Compound & Space group & Method & E$_g$ (r2SCAN+SOC) [eV] & measured \\
\hline
Rb$_2$ThSi$_3$O$_9$ & P6$_3$/m, no. 176 & r2SCAN + SOC & 5.19 & - \\
AgAsBr$_4$ & C2/c, no. 15 & r2SCAN + SOC & 2.11 & - \\
MgZn(TeO$_3$)$_2$ & C2/c, no. 15 & r2SCAN + SOC & 3.17 & - \\
C24H32N8O6S2 & P-1 & r2SCAN + SOC & 3.62 & - \\
YBiO$_4$ & I4$_1$/a, no. 88 & r2SCAN + SOC & 1.46 & - \\
In2Sn2S5 & C2/m & r2SCAN + SOC & 0.50 & - \\
strontium metaniobate & P-31m, no. 162 & r2SCAN + SOC & 4.21 & SrNb2O6 (P21/c): band gap 4.18 eV (powder, UV-vis diffuse reflectance absorption edge) \\
LiCuF4 & P21/c & r2SCAN + SOC & 1.07 & - \\
ScV3O9 & C2/c & r2SCAN + SOC & 2.97 & - \\
CdAs2 & P41212 & r2SCAN + SOC & 1.13 & CdAs2 (I4122): band gap 1.0 eV (approximate value, crystalline) \\
BaAs2P & C2/m & r2SCAN + SOC & 0.64 & - \\
Sr$_2$MoO$_5$ & P1, no. 1 & r2SCAN + SOC & 2.16 & - \\
Cu3TeS3Br & R3m & r2SCAN + SOC & 0.92 & - \\
Ba$_2$Sc$_2$O$_5$ & C2/c, no. 15 & r2SCAN + SOC & 3.85 & - \\
Cd(NH$_3$)$_2$Br$_2$ & C2/m, no. 12 & r2SCAN + SOC & 3.78 & - \\
SrPb3Br8 & R-3m & r2SCAN + SOC & 2.65 & - \\